DFT results

formula	symmetry	case	theory	energy of formation [eV per atom]	experiment
cubic InAlF<sub>4</sub>	F-43m	-	PBE	-2.84	-
Ba3Mo2O2(PO4)4	P-1	-	r2SCAN+U	-2.76	-
tetragonal BaAg<sub>2</sub>S<sub>2</sub>	I4/mmm	-	r2SCAN	-1.03	-
Ti4Mo2Al3	P-31m	-	PBE	-0.33	-
La2InGa2	Immm	-	r2SCAN	-0.66	-
Heusler InPd<sub>2</sub>Dy	-	-	r2SCAN	-0.89	-
orthorhombic aluminum oxychloride	Pmmn	-	r2SCAN+rVV10	-2.69	formation enthalpy -794.8 kJ/mol, or -2.746 eV/atom (powder, 298 K, solution calorimetry)
Mn3NiZnGa	Immm	-	r2SCAN	-0.20	-
orthorhombic CeScPaO<sub>6</sub>	Imm2	-	r2SCAN+U	-3.89	-
orthorhombic SmAcAl	Pnma	-	r2SCAN	-0.24	-
NbSBr	F-43m	-	r2SCAN+rVV10	-1.25	-
trigonal Na<sub>2</sub>TcF<sub>6</sub>	P-3m1	-	r2SCAN	-2.71	-
hexagonal praseodymium cobaltite	P6<sub>3</sub>mc	-	PBE	-2.09	-
HfCo3	Pm-3m	-	PBE	-0.20	-
tetragonal Cd<sub>2</sub>SiTe<sub>4</sub>	I-4	-	r2SCAN	-0.36	-
NaAgMoO4	Imma	-	r2SCAN	-1.78	-
trigonal Li<sub>6</sub>MgPb<sub>2</sub>	P3m1	-	r2SCAN	-0.36	-
hexagonal antiperovskite Ba<sub>3</sub>SbN	P6<sub>3</sub>/mmc	-	r2SCAN	-1.09	-
monoclinic NaFeTi<sub>3</sub>O<sub>8</sub>	Cm	-	r2SCAN+U	-2.86	-
Ti2CP	P63/mmc	-	r2SCAN	-1.13	-
S2O3Cl4	P1	no spin	r2SCAN+D4	-0.71	-
TlSr2InCl6	Amm2	-	r2SCAN+rVV10	-2.15	-
Li2ThF6	#150	-	r2SCAN+rVV10	-3.88	-
cubic Cr<sub>3</sub>Sb<sub>4</sub>O<sub>6</sub>F<sub>6</sub>	I23	-	PBE	-1.75	-
hexagonal Mg<sub>3</sub>PtAu<sub>2</sub>Al<sub>3</sub>	P-62m	-	r2SCAN	-0.65	-
orthorhombic Y<sub>3</sub>Ge<sub>4</sub>	Cmcm	non-spin-polarized	PBE	-0.81	-
Sr2NF	R-3m	-	HSEsol	-1.96	-
rhombohedral Rb<sub>2</sub>La<sub>3</sub>AsS<sub>4</sub>	R-3m	-	r2SCAN+rVV10	-2.12	-
orthorhombic CuMn<sub>7</sub>O<sub>12</sub>	Imm2	-	r2SCAN	-1.88	-
CsMgAlSb2	P3m1	no spin	r2SCAN+rVV10	-0.52	-
tetragonal KCuH<sub>4</sub>	I4/mcm	-	r2SCAN	0.05	-
trigonal NaBaNbO<sub>4</sub>	P-3m1	-	PBE	-2.55	-